Simulation summary

* InMgPO₅ (space group No. 14): MACE-MPA-0 (machine-learned potential) volume 13.3 Å³ per atom
* cobalt distannide (CoSn₂) (space group No. 140): DFT-PBE volume 18.6 Å³ per atom [experiment: volume = 18.42 Å³/atom (diffraction)]